Calculated properties

Crystal, Method, Calculated least direct gap [eV], Density [g/cm³], measured
tetragonal TiSrO₃, hybrid DFT (HSE06), 3.41, 5.16, "band gap 3.26 eV (perovskite, single crystal, 3 K, optical absorption); TiSrO3 (cubic, Pm-3m): density 5.1 g/cm³ (298 K)"